r2SCAN0 gives anatase O<sub>2</sub>Ti (I4<sub>1</sub>/amd) (-3% isotropic strain within the (001) plane) a calculated lowest direct band-gap energy E<sub>dir</sub> of 5.357 eV. In the lab, unstrained O2Ti (anatase, I41/amd) shows a smallest direct gap of 3.98 eV (experiment quoted from earlier work). DFT-PBE predicts that 4H-SiC (P63mc) (+2% biaxial strain in the (0001) plane, other dimensions held) has a softest optical mode frequency at q = 0 (negative if unstable) of 190.5 1/cm and an orientationally averaged electronic relative permittivity ε<sub>r</sub>,∞ of 7.238. Experiment gives unstrained SiC (4-layer polytype, P63mc) an electronic permittivity of 6.78 (along c, fit to measured refractive indices). PET-OMat-S (machine-learned potential) gives N<sub>3</sub>Nb<sub>2</sub>V (C2/m) (+3% isotropic strain within the (001) plane) a V/N of 10.6 Å³ per atom. DFT-PBE gives ordered AlP<sub>0.5</sub>Sb<sub>0.5</sub> (P3m1) (pressurized to 3 GPa) a softest optical mode frequency at q = 0 (negative if unstable) of 64.94 1/cm.